{"compound": "In2O3", "space_group": "Cmc21, no. 36", "system": "-3% biaxial strain in the (001) plane", "method": "evGW0@r2SCAN", "theoretical minimum direct energy gap [eV]": 3.012, "experiment": "unstrained In2O3 (cubic bixbyite, Ia-3): band gap = 2.7 eV (single crystal, photoemission)"}
{"compound": "body-centered tetragonal NbO2", "space_group": "I41/a, no. 88", "method": "revTPSS", "theoretical minimum direct energy gap [eV]": 0.512}
{"compound": "K2TeCl4I2", "space_group": "I4/m, no. 87", "method": "LDA", "theoretical minimum direct energy gap [eV]": 2.201}
{"compound": "BeSc2SiN4", "space_group": "I-42m, no. 121", "system": "on the lattice of BeAl2SiN4", "method": "HSE06", "theoretical minimum direct energy gap [eV]": 3.572, "single-crystal elastic constant C11 [GPa]": 349.3, "single-crystal elastic constant C12 [GPa]": 320.8, "single-crystal elastic constant C13 [GPa]": 324.1, "single-crystal elastic constant C33 [GPa]": 382.2, "single-crystal elastic constant C44 [GPa]": -62.84}
{"compound": "AuBr3", "space_group": "P21/c, no. 14", "system": "on the lattice of AuCl3", "method": "evGW0@r2SCAN", "theoretical minimum direct energy gap [eV]": 1.653}
{"compound": "TiPt2S3Se3", "space_group": "P3m1", "system": "+1.6% biaxial strain in the (0001) plane, other dimensions held", "method": "HSE06+D3", "theoretical minimum direct energy gap [eV]": 0.927, "strain-induced change in total energy [meV atom⁻¹]": 6.221, "mean in-plane stress σ∥ (positive = tensile) [GPa]": 3.043}
{"compound": "AgIn2F7", "space_group": "R-3m, no. 166", "system": "-2.25% uniaxial strain along [0001], other dimensions held", "method": "r²SCAN", "theoretical minimum direct energy gap [eV]": 0.970}
{"compound": "C4H5ClN2O4", "space_group": "P21/c", "method": "optB86b-vdW", "theoretical minimum direct energy gap [eV]": 2.954}
{"compound": "C2N4O4Se3", "space_group": "C2/c", "system": "on the lattice of C2N4O4S3", "method": "GW (G0W0 from r2SCAN)", "theoretical minimum direct energy gap [eV]": 2.622}
{"compound": "TlAuSe", "space_group": "Cmcm, no. 63", "system": "on the lattice of KAuSe", "method": "HSEsol", "theoretical minimum direct energy gap [eV]": 0.799}
{"compound": "PbPo", "space_group": "F-43m", "method": "HSE06", "theoretical minimum direct energy gap [eV]": 1.268, "mh* (harmonic average over directions) [m0]": 0.335}
{"compound": "C12H8N2Se4", "space_group": "P-1", "method": "r2SCAN+D3(BJ)", "theoretical minimum direct energy gap [eV]": 0.764}